Simulation summary

| Formula | Space group | System | Theory | Result | measured |
|---|---|---|---|---|---|
| monoclinic double perovskite CoO6Pb2Te | P21/c, #14 | - | PBE+U | cell parameter a 5.773 Å; lattice parameter b 5.727 Å; c-axis length 9.904 Å; lattice parameter β (conventional cell) 125.5 ° | a = 5.715 Å (5 K, neutron powder diffraction, on the paper's own axes) |
| layered perovskite MoO4Sr2 | - | at 4 GPa | PBEsol | cell parameter a 3.850 Å; c-axis length 12.71 Å; crystal density 5.908 g/cm3; mean nearest-neighbor separation 2.100 Å; distance from oxygen to the closest atom in its first coordination shell 1.925 Å; largest O–ligand distance in the first coordination shell 2.088 Å | MoO4Sr2 (K2MgF4 type, I4/mmm) at ambient pressure: a = 3.92, c = 12.84 Å |
| monoclinic O2SnZn | P21/m, #11 | - | PBE+D3(BJ) | cell parameter a 4.810 Å; lattice parameter b 3.436 Å; c-axis length 7.395 Å; crystal density 5.959 g/cm3; mean nearest-neighbor separation 2.050 Å; lattice parameter β (conventional cell) 99.80 ° | - |
| Mo2S3Se | - | two-dimensional structure | PBE | cell parameter a 6.428 Å; lattice parameter b 11.14 Å; mean nearest-neighbor separation 2.432 Å; thickness between the outermost atoms 3.461 Å; distance from selenium to the closest atom in its first coordination shell 2.543 Å; largest Se–ligand distance in the first coordination shell 2.545 Å | - |
| Mn5Si3-type Nb5Si3 | - | at 2 GPa | PBE | cell parameter a 7.539 Å; c-axis length 5.253 Å; crystal density 7.049 g/cm3; mean nearest-neighbor separation 2.605 Å; distance from niobium to the closest atom in its first coordination shell 2.598 Å; largest Nb–ligand distance in the first coordination shell 3.262 Å | Nb5Si3 (Mn5Si3 type, P63/mcm) at ambient pressure: a = 7.53 Å (carbon-stabilised); Nb5Si3 (hexagonal, P63/mcm) at ambient pressure: density = 7.05 g/cm³ (stabilized by carbon, nitrogen and boron) |
| BrGe2P | - | two-dimensional structure, +2.4% uniaxial strain along a shortest lattice vector | PBE | cell parameter a 3.871 Å; lattice parameter b 4.576 Å; mean nearest-neighbor separation 2.506 Å; thickness between the outermost atoms 8.598 Å; distance from phosphorus to the closest atom in its first coordination shell 2.421 Å; largest P–ligand distance in the first coordination shell 2.488 Å | - |
| rhombohedral AuCoSi4 | R-3m, #166 | -0.8% biaxial strain in the (10-10) plane | PBE | cell parameter a 3.926 Å; c-axis length 20.69 Å; crystal density 6.696 g/cm3; mean nearest-neighbor separation 2.348 Å; distance from cobalt to the closest atom in its first coordination shell 2.273 Å; largest Co–ligand distance in the first coordination shell 2.379 Å | - |
| CdZnSiO4 | Pmc21 | at 4 GPa | PBE | cell parameter a 2.859 Å; lattice parameter b 5.216 Å; c-axis length 9.511 Å; crystal density 6.319 g/cm3; mean nearest-neighbor separation 1.909 Å; ⟨d⟩ from the Si site to its 6 NNs 1.840 Å | - |